Crystal; Space group; System; Method; Calculated energy gap [eV]; observed
Ni6FeMn; Cmmm; -; RPBE; 0.00; -
SnTi2O6; C222; -; HSE06; 5.02; -
Cr2WTiC2; P4mm; -0.75% uniaxial strain along [110]; LDA; 0.00; -
ZrSiC2; P3m1; +1% biaxial strain in the (0001) plane; HSE06; 1.42; -
Sn2GeTe3; P-3m1; +0.8% biaxial strain in the (10-10) plane; PBEsol; 0.00; -
ZnHF; F-43m; -; GW (G₀W₀@PBE); 3.22; -
lanthanum scandium oxide; P3m1; -; HSE06; 5.10; LaScO3 (Pnma): band gap 6.0 eV (onset of optical conductivity)
AlGa2NP2; Imm2; -; HSE06@PBE; 1.09; -
NbHfN2; P-6m2; on the lattice of HfMoN2; LDA; 0.00; -
vacancy-ordered double perovskite cesium hexachlorostannate(IV); Fm-3m; +0.75% biaxial strain in the (001) plane; AM05; 2.82; unstrained Cs2SnCl6 (Fm-3m): optical gap 4.53 eV (powder, diffuse reflectance)
MoW3Te8; P-6m2; -; optB88-vdW; 0.77; -
Cu2AgN; P4/mmm; -; PBE+D3(BJ); 0.17; -
dipotassium hexafluorostannate; P-3m1; -; HSE06@PBE; 7.67; -
zinc-blende aluminium nitride; -; -1% biaxial strain in the (111) plane; GW (G₀W₀@PBE); 4.72; unstrained AlN (zincblende, F-43m): band gap 5.34 eV
Co3Ru3WTa; P4mm; +0.75% biaxial strain in the (001) plane; PBEsol; 0.00; -
GeSi2; P3m1; -; HSE03; 0.78; -
LuAgS2; R-3m; -; PBE0@PBE; 3.82; -
rock-salt barium monotelluride; Fm-3m; -2.4% uniaxial strain along [001]; GW (G₀W₀@PBE); 2.55; -
hafnium zirconate; Cmmm; +1.5% biaxial strain in the (001) plane; GW (G₀W₀@PBE); 5.03; -
Mo5W; C2/m; +2% biaxial strain in the (100) plane; r²SCAN; 0.00; -
In2PSb; R3m; +2% biaxial strain in the (0001) plane; LDA; 0.00; -
Pt3Ti; Pm-3m; on the lattice of TiCo3; PBE; 0.00; -
fluorite-type MgF2; Fm-3m; -; HSE06@PBE; 8.53; MgF2 (P42/mnm): band gap 12.0 eV
Zn6VNb; P4/mmm; -; LDA; 0.00; -
AlGaO3; R3c; +3% uniaxial strain along [0001]; LDA; 3.59; AlGaO3 (alloy, R-3c): band gap 6.45 eV (film, XPS energy-loss onset)
Si2CGe; P3m1; -; r²SCAN; 0.00; -
MoNbTa2Se8; Imm2; -; PBE+D3(BJ); 0.00; -
R-niobia; C2/m; +1% uniaxial strain along [010]; PBEsol; 2.13; unstrained Nb2O5 (amorphous): band gap 3.4 eV
Sn2Hg4S4TeSe; Amm2; -; PBE; 0.00; -
ZnMgF4; Cmmm; -; HSE06@PBE; 7.31; -
BO2N; -; sheet, +1% uniaxial strain in its plane, at right angles to a shortest lattice vector, other dimensions held; PBE0@PBE; 3.23; -
ZrHfC2; P4/mmm; -0.5% uniaxial strain along [001]; PBE; 0.00; -